At the DFT (PBEsol) level, Li2NbBiO6 (R3) (-1% biaxial strain in the (0001) plane) shows an a-axis lattice constant of 5.332 angstrom, a cell length c of 30.50 angstrom, a density of 5.463 g/cm^3, an average nearest-neighbor distance ⟨d_NN⟩ of 1.943 angstrom, a d_min(O–first shell) of 1.847 angstrom and a longest O–X distance (X = first-shell neighbor) of 2.299 angstrom.
According to CHGNet 0.3.0+D3(BJ) (machine-learned potential), monoclinic SnPbSr2O6 (C2/m, monoclinic) (+1.5% biaxial strain in the (001) plane) has a mean atomic volume of 14.6 A^3/atom.
At the DFT (PBE) level, YAlN2 (P3m1) (-0.8% biaxial strain in the (0001) plane) shows a calculated VBM–CBM gap of 2.01 eV.
At the PBE+D3(BJ) level, monoclinic Pt3HfS8 (C2/m, monoclinic) shows a hole effective mass (harmonic mean over directions) of 0.961 mₑ, a modulus of rigidity (Hill average) of 25.31 GPa, an isotropic Young's modulus in the Voigt–Reuss–Hill (VRH) scheme of 63.46 GPa and a Hill-averaged Poisson ratio of 0.254.
At the DFT (PBE) level, trigonal WVC (P3m1, trigonal) shows a mean atomic volume of 11.8 A^3/atom.
At the DFT-LDA level, TiS (P63/mmc) (+2.25% biaxial strain in the (0001) plane) shows a lowest q = 0 optical phonon frequency ν_opt (minus sign if imaginary) of 255.3 cm^-1.
At the PBE+D3(BJ) level, trigonal ordered HfS1.2Se0.8 (P-3m1, trigonal) (P-3m1 order with 20% unlike pairs) (remark: doubtful: the gap is so narrow that the bands may be crossed or inverted) shows a calculated VBM–CBM gap of 0.12 eV. Experiment gives HfS1.2Se0.8 (alloy, CdI2-type layered hexagonal, P-3m1) a band gap of 1.66 eV (300 K, optical absorption).
At the DFT (PBEsol) level, tetragonal SnFeBa2O6 (P4/mmm, tetragonal) (-2.25% uniaxial strain along [001]) shows an average transverse strain of 0.605 %.